First-principles data

| compound | symmetry | system | theory | remark | result | expt. |
|---|---|---|---|---|---|---|
| TiTaCo6 | P4/mmm | +4.5% biaxial strain in the (100) plane | WC | - | density of states within about 0.2 eV of the Fermi level 1.105 states/eV per atom; spin polarisation near the Fermi level -70.61 %; largest spin moment on one atom 1.183 μB | - |
| SnIn | P6₃/mmc | - | rev-vdW-DF2 | - | volume 31 Å³ per atom | - |
| YAlGa2N4 | I-4 | +1.6% uniaxial strain along [001] | optB88-vdW | - | calculated smallest direct gap 2.516 eV | - |
| ZnPbSSe | Pmm2 | - | DFT-PBE | - | energy of formation -0.5 eV per atom | - |
| NiPdSi₂ | Pmn2₁ | - | PET-OMat-S (machine-learned potential) | - | bulk modulus 150 GPa | - |
| W₂Ta₂Se₅Te₃ | P3m1 | +4.5% biaxial (0001) strain at constant perpendicular cell length | rev-vdW-DF2 | - | mean distance to the nearest neighbour 2.663 Å; shortest distance from Se to its first shell of neighbours 2.607 Å; longest distance from Se to its first shell of neighbours 2.652 Å | - |
| Ag₃Pd₃Mn₂ | I4mm | -1.5% uniaxial deformation along [001] | SevenNet-l3i5 (machine-learned potential) | - | energy relative to the unstrained cell 0.739 meV/atom; uniaxial stress, positive in tension -0.927 GPa | - |
| Ba2TiTaO6 | P4/mmm | - | MACE-MPA-0 (machine-learned potential) | - | shear modulus (Hill average) 86.64 GPa; Young's modulus (Hill average) 216.8 GPa; elastic constant C11 292.2 GPa; elastic constant C12 99.24 GPa; elastic constant C13 87.53 GPa; elastic constant C33 199.8 GPa | - |
| SnZrSe₄ | - | two-dimensional structure, isotropic in-plane strain of -1.2% | PW91 | - | density of states within about 0.2 eV of the Fermi level 0.194 states/eV per atom | - |
| WNiO₄ | Cmmm | ferromagnetic | rev-vdW-DF2 | - | net moment 0.3 μB per atom | - |
| MnAg₂SiO₄ | P3̄m1 | under biaxial strain of +4.5% in the (0001) plane | PBE+U | - | density of states within about 0.2 eV of the Fermi level 0.200 states/eV per atom; spin polarisation near the Fermi level 60.86 %; largest spin moment on one atom 3.451 μB | - |
| alpha-GaPO₄ | P3₁21 | - | SevenNet-l3i5 (machine-learned potential) | - | volume 14 Å³ per atom | volume 12.74 Å³/atom (293 K, diffraction) |
| ScAgZr2O6 | I-42m | - | DFT-PBEsol | - | lattice constant a 5.470 Å; lattice constant c 8.303 Å; density 5.765 g/cm³; mean distance to the nearest neighbour 2.147 Å | - |
| Cd7SSe2Te4 | Cm | +1.6% biaxial strain in the (001) plane | DFT-PBEsol | - | calculated smallest direct gap 0.272 eV | - |
| ZnLi | R3̄m | 1.5 GPa | DFT-PBEsol | - | density of states within about 0.2 eV of the Fermi level 0.325 states/eV per atom; mean Fermi velocity 9.778 10⁵ m/s | - |
| cubic HfO₂ | - | - | DFT-PBE | - | hole mass (harmonic mean over directions) 0.725 m_e | - |
| HgSiN₂ | P3m1 | under biaxial strain of +1.2% in the (112̄0) plane | MACE-MPA-0 (machine-learned potential) | - | volume 13 Å³ per atom | - |
| NiO₈Cl₂ | - | two-dimensional structure, isotropic in-plane strain of -0.5% | PBEsol+U | - | largest spin moment on one atom 1.722 μB; energy relative to the unstrained cell 0.153 meV/atom; mean in-plane stress, positive in tension -0.295 N/m | - |
| fluorite-type NiSi₂ | - | sheared by +5.4% between the [001] and [110] axes | DFT-PBEsol | - | mean distance to the nearest neighbour 2.304 Å; shortest distance from Si to its first shell of neighbours 2.304 Å; longest distance from Si to its first shell of neighbours 2.364 Å | - |
| BaCl2 | P-3m1 | - | PET-OMat-S+D3(BJ) (machine-learned potential) | - | volume 37 Å³ per atom | BaCl2 (Fm-3m): volume 32.95 Å³/atom (diffraction) |
| Er | P6₃/mmc | - | DFT-PBEsol | not the ground state | net moment 2.2 μB per atom | saturation moment per atom 9.1 μB (0 K) |
| In₂ClI | Amm2 | - | LDA (VWN) | - | hole mass (harmonic mean over directions) 0.337 m_e | - |
| CuSnO₂ | - | two-dimensional structure, -1.2% in-plane uniaxial strain perpendicular to the shortest lattice vector | revPBE+D3(BJ)+U | doubtful | density of states within about 0.2 eV of the Fermi level 0.279 states/eV per atom | - |
| half-Heusler BiNiY | - | under biaxial strain of +3% in the (001) plane | r2SCAN+rVV10 | - | energy relative to the unstrained cell 24.18 meV/atom; mean in-plane stress, positive in tension 5.501 GPa | - |
| Hg₅S₃Se₂ | R3m | - | Stillinger-Weber (force field) | - | shear modulus (Hill average) 21.82 GPa; Young's modulus (Hill average) 58.50 GPa; elastic constant C11 92.29 GPa; elastic constant C12 48.20 GPa; elastic constant C13 43.41 GPa; elastic constant C33 96.13 GPa | - |
| TaW2MoP4 | Cm | - | PET-OMAD-S (machine-learned potential) | - | bulk modulus 224 GPa | - |
| Li5AgCl6 | C2/m | +2% biaxial strain in the (010) plane | DFT (LDA) | - | longest distance from Cl to its first shell of neighbours 2.667 Å; strain normal to the (010) plane -1.524 % | - |
| HgY | Pm3̄m | - | DFT (LDA) | - | bulk modulus 84 GPa | - |
| Ru₂CeSi₂ | I4/mmm | under biaxial strain of -3% in the (100) plane | DFT-PBEsol | - | lattice constant c 9.314 Å; density 8.255 g/cm³; mean distance to the nearest neighbour 2.476 Å; shortest distance from Ru to its first shell of neighbours 2.337 Å; longest distance from Ru to its first shell of neighbours 2.382 Å; strain normal to the (100) plane 2.809 % | unstrained Ru2CeSi2 (body-centred tetragonal ThCr2Si2 type, I4/mmm): a = 4.197, c = 9.797 Å (diffraction) |
| MoWTaS₆ | P3m1 | under biaxial strain of +1.5% in the (0001) plane | DFT (LDA) | - | density of states within about 0.2 eV of the Fermi level 0.275 states/eV per atom | - |
| Ni₂PtPd | P4mm | - | EAM (force field) | - | elastic constant C44 88.88 GPa; Poisson's ratio (Hill average) 0.362; longitudinal speed of sound in a polycrystal 4.427 km/s; transverse speed of sound in a polycrystal 2.058 km/s; elastic Debye temperature 295.1 K | - |
| NdMg | P4/mmm | under biaxial strain of +2% in the (001) plane | DFT-PBEsol | - | lattice constant a 3.905 Å; lattice constant c 3.824 Å; density 4.798 g/cm³; mean distance to the nearest neighbour 3.359 Å; shortest distance from Mg to its first shell of neighbours 3.359 Å; longest distance from Mg to its first shell of neighbours 3.359 Å | - |